Simulation summary

crystal; symmetry; case; theory; remark; result; measured
HfSn2Se6; P-3m1; -; HISS; -; "calculated largest E_g near the Fermi energy 1.445 eV; calculated ε(lowest unoccupied) − ε(highest occupied) 1.445 eV"; -
Ga6NP5; C222; -; HISS; -; "calculated largest E_g near the Fermi energy 2.055 eV; calculated ε(lowest unoccupied) − ε(highest occupied) 2.055 eV"; -
Ge₂O₅Sr; P1̄; -; DFT (r2SCAN); -; "calculated largest E_g near the Fermi energy 3.216 eV; calculated ε(lowest unoccupied) − ε(highest occupied) 3.216 eV"; -
B₂MnO₆Sn; R3̄; Ga-for-B substitution (Ga_B), site fraction 1/8; HISS; -; "calculated largest E_g near the Fermi energy 4.801 eV; calculated ε(lowest unoccupied) − ε(highest occupied) 4.801 eV; net spin magnetisation per cell 20 Bohr magnetons; largest atomic spin magnetic moment 4.540 Bohr magnetons"; -
CdHgTe2; P3m1; Mg substituting for Hg, 1 in 9; HLE17; -; "calculated largest E_g near the Fermi energy 0.546 eV; calculated ε(lowest unoccupied) − ε(highest occupied) 0.546 eV"; -
CsCu₃K₂Sb₂; R3̄m; neutral K antisite on the Cs site (K_Cs), 32-atom supercell; revPBE0; -; "calculated largest E_g near the Fermi energy 2.158 eV; calculated ε(lowest unoccupied) − ε(highest occupied) 2.158 eV"; -
NbS3-I; P-1; Ti substituting for Nb (site 2 of 2), 1 in 8; SOGGA; -; "calculated largest E_g near the Fermi energy 0.203 eV; calculated ε(lowest unoccupied) − ε(highest occupied) 0.000 eV"; undoped NbS3 (P-1): band gap 1.0 eV (photoconduction edge)
Cu2Al2STe3; C2; -; SCAN+rVV10; -; "calculated largest E_g near the Fermi energy 1.318 eV; calculated ε(lowest unoccupied) − ε(highest occupied) 1.318 eV"; -
MoSSe₃W; R3m; neutral S interstitial (Sᵢ), 24-atom supercell; HISS; doubtful: the cell, or its vacuum, may be too small for this result; "calculated largest E_g near the Fermi energy 0.364 eV; calculated ε(lowest unoccupied) − ε(highest occupied) 0.364 eV"; -
reidite (O₄SiZr); I4₁/a; K-for-Zr substitution (K_Zr), site fraction 1/4; hybrid DFT (HSE06); -; "calculated largest E_g near the Fermi energy 3.570 eV; calculated ε(lowest unoccupied) − ε(highest occupied) 0.136 eV; net spin magnetisation per cell 3 Bohr magnetons; largest atomic spin magnetic moment 0.438 Bohr magnetons"; undoped O4SiZr (body-centred tetragonal, I41/amd): band gap 6.5 eV (approximate)
Ga3AlB4N8; P3m1; Si substituting for B (site 2 of 4), 25% Si; revTPSS; doubtful; calculated largest E_g near the Fermi energy 1.976 eV; -
Ga3Al3PSb5; Pmm2; -; WC; -; "calculated largest E_g near the Fermi energy 0.434 eV; calculated ε(lowest unoccupied) − ε(highest occupied) 0.434 eV"; -
MoO₅Zr; C2/c; N-for-O substitution (N_O) (site 2 of 3), 5% N doping; SCAN0; doubtful; calculated largest E_g near the Fermi energy 3.818 eV; -
CuAu-ordered CuInS2; P-4m2; -; hybrid DFT (HSE06); -; "calculated largest E_g near the Fermi energy 1.160 eV; calculated ε(lowest unoccupied) − ε(highest occupied) 1.160 eV"; CuInS2 (chalcopyrite, I-42d): band gap 1.5 eV (298 K)
Li₂O₆PdTe; R3; -; M06-SX; -; "calculated largest E_g near the Fermi energy 4.304 eV; calculated ε(lowest unoccupied) − ε(highest occupied) 4.304 eV"; -
InAsO4; Cmcm; neutral O vacancy (3-fold site), 36-atom cell; RS-DDH; -; "calculated largest E_g near the Fermi energy 3.985 eV; calculated ε(lowest unoccupied) − ε(highest occupied) 3.985 eV"; -
chalcopyrite MgP₂Si; -; Ni-for-Mg substitution (Ni_Mg), site fraction 1/8; hybrid DFT (HSE06); -; "calculated largest E_g near the Fermi energy 1.179 eV; calculated ε(lowest unoccupied) − ε(highest occupied) 1.179 eV"; undoped MgP2Si (I-42d): band gap 2.2 eV
GeI₂; P6₃mc; Ga-for-Ge substitution (Ga_Ge), site fraction 1/8; B3PW91; doubtful: the run may have ended in a false, metastable or unconverged electronic or spin state; "calculated largest E_g near the Fermi energy 1.325 eV; calculated ε(lowest unoccupied) − ε(highest occupied) 0.000 eV; net spin magnetisation per cell 0.500 Bohr magnetons; largest atomic spin magnetic moment 0.160 Bohr magnetons"; undoped GeI2 (P-3m1): band gap 2.59 eV (optical measurement)
Na3MoO3F3; R3; neutral Na vacancy (site 2 of 3), 30-atom cell; r²SCAN+D3(BJ)-ATM; -; "calculated largest E_g near the Fermi energy 4.179 eV; calculated ε(lowest unoccupied) − ε(highest occupied) 0.000 eV"; -
kesterite-type Cu₂MgSe₄Sn; -; Ga-for-Sn substitution (Ga_Sn), site fraction 1/4; hybrid DFT (HSE06); -; "calculated largest E_g near the Fermi energy 1.139 eV; calculated ε(lowest unoccupied) − ε(highest occupied) 0.000 eV"; -
AlInSb₂; Pm; neutral Al-site vacancy (V_Al) (site 1 of 3), 48-atom supercell; DFT (PBEsol); -; "calculated largest E_g near the Fermi energy 0.384 eV; calculated ε(lowest unoccupied) − ε(highest occupied) 0.000 eV"; -
HfSe₃; P2₁/m; Cr-for-Hf substitution (Cr_Hf), site fraction 1/8; hybrid DFT (HSE06); -; "calculated largest E_g near the Fermi energy 0.937 eV; calculated ε(lowest unoccupied) − ε(highest occupied) 0.937 eV; net spin magnetisation per cell 2 Bohr magnetons; largest atomic spin magnetic moment 3.078 Bohr magnetons"; undoped HfSe3 (ZrSe3 type, P21/m): optical gap 1.02 eV (diffuse reflectance spectroscopy)
AgLiO₄S; I4̄; Au-for-Ag substitution (Au_Ag), site fraction 1/5; hybrid DFT (HSE06); -; "calculated largest E_g near the Fermi energy 4.397 eV; calculated ε(lowest unoccupied) − ε(highest occupied) 4.397 eV"; -
AlFeMgO₄; Imma; neutral Mg-site vacancy (V_Mg), 28-atom supercell; hybrid DFT (HSE06); -; "calculated largest E_g near the Fermi energy 1.875 eV; calculated ε(lowest unoccupied) − ε(highest occupied) 1.038 eV; net spin magnetisation per cell 0.000 Bohr magnetons; largest atomic spin magnetic moment 4.148 Bohr magnetons"; -
Cd₄SSe₃; Pmm2; P-for-S substitution (P_S), site fraction 1/4; DFT (PBEsol); -; "calculated largest E_g near the Fermi energy 0.482 eV; calculated ε(lowest unoccupied) − ε(highest occupied) 0.000 eV"; -
O₂Sc; C2/m; As-for-O substitution (As_O) (next to 4 Sc), site fraction 1/16; r²SCAN+D3(BJ)-ATM; doubtful; calculated largest E_g near the Fermi energy 1.183 eV; -
BiInSb₆Te₁₂; P1; -; HSE06+D3(BJ); -; "calculated largest E_g near the Fermi energy 0.421 eV; calculated ε(lowest unoccupied) − ε(highest occupied) 0.421 eV"; -
Cd₂HgS₄Zn; Pm; In-for-Hg substitution (In_Hg), site fraction 1/4; hybrid DFT (HSE06); -; "calculated largest E_g near the Fermi energy 1.725 eV; calculated ε(lowest unoccupied) − ε(highest occupied) 0.000 eV"; -
Cl₆CsNb; R3̄m; W-for-Nb substitution (W_Nb), site fraction 1/4; DFT (r2SCAN); doubtful: the run may have ended in a false, metastable or unconverged electronic or spin state; "calculated largest E_g near the Fermi energy 1.852 eV; calculated ε(lowest unoccupied) − ε(highest occupied) 0.000 eV"; -
InAlN2; Pmn21; neutral In vacancy (site 1 of 2), 32-atom cell; DFT (PBEsol); doubtful: the moment doesn't fit the electron count, so bands are partly filled on this k-mesh; "calculated largest E_g near the Fermi energy 0.253 eV; calculated ε(lowest unoccupied) − ε(highest occupied) 0.000 eV"; Al0.5In0.5N (alloy, wurtzite, P63mc): optical gap 2.56 eV (film, sputtered on sapphire, degenerate n-type 10^20-10^21 cm-3, Burstein-Moss shifted)
Zn8SeTe7; Cm; neutral Te vacancy (site 4 of 5), 32-atom cell; DFT (r2SCAN); -; "calculated largest E_g near the Fermi energy 1.476 eV; calculated ε(lowest unoccupied) − ε(highest occupied) 1.476 eV"; -
pyrite-type GeN₂; -; F-for-N substitution (F_N), 6.25% F doping; mBJ; -; "calculated largest E_g near the Fermi energy 3.363 eV; calculated ε(lowest unoccupied) − ε(highest occupied) 3.363 eV"; -